{"compound": "MoCoPt2", "space_group": "Pmm2", "system": "spins up-up-down-down", "method": "DFT-HSE06", "magnetization M [Bohr magnetons per atom]": 0.00}
{"compound": "Zr3TiO8", "space_group": "P-43m", "system": "+2.4% biaxial strain in the (001) plane", "method": "HSE06+BSE", "exciton binding energy (lowest direct state) [eV]": 0.586, "optical gap (lowest bright exciton) [eV]": 4.526, "RI at 589 nm (incl. excitons)": 2.361}
{"compound": "BiS2", "space_group": "C2/m, no. 12", "method": "M08-HX", "theoretical lowest direct bandgap [eV]": 3.854}
{"compound": "CH6F6N3As", "space_group": "R-3m", "system": "at 6 GPa", "method": "r²SCAN+D3(BJ)", "remark": "doubtful: two programs disagree under rVV10", "theoretical E_gap [eV]": 3.69}
{"compound": "RbAgF6", "space_group": "R-3, no. 148", "method": "r²SCAN+rVV10", "atomic volume [A^3/atom]": 14.7}
{"compound": "layered perovskite Sr2RuO4", "system": "at 10 GPa", "method": "AM05", "density of states within about 0.2 eV of the Fermi energy [states/eV per atom]": 0.444}
{"compound": "CuS", "space_group": "C2/c", "method": "DFT-PBEsol", "compression modulus [GPa]": 56}
{"compound": "Y2Fe3Al", "space_group": "R-3m", "method": "DFT-r2SCAN", "enthalpy of formation [eV atom⁻¹]": -0.14}
{"compound": "RuO2", "space_group": "C2/m, no. 12", "experimental value": "RuO2 (P42/mnm): volume 10.46 Å³/atom (diffraction)", "method": "DFT-PBEsol", "atomic volume [A^3/atom]": 11.0}
{"compound": "SrSnTi2O6", "space_group": "R3, no. 146", "system": "at the lattice parameters of SrSnHf2O6", "method": "DFT (LDA)", "hole effective mass (harmonic mean over directions) [m_0]": 1.331}
{"compound": "SnZrSe2Te2", "space_group": "C2/m, no. 12", "method": "r²SCAN+D3(BJ)", "remark": "doubtful: it relaxed to a cell whose proportions differ from the given one's by over 8%", "lowest Γ-point phonon frequency excluding acoustic modes (imaginary reported as negative) [1/cm]": 29.30}
{"compound": "Y2InGa2P5", "space_group": "I4mm, no. 107", "method": "DFT-PBEsol", "density of states within about 0.2 eV of the Fermi energy [states/eV per atom]": 0.332}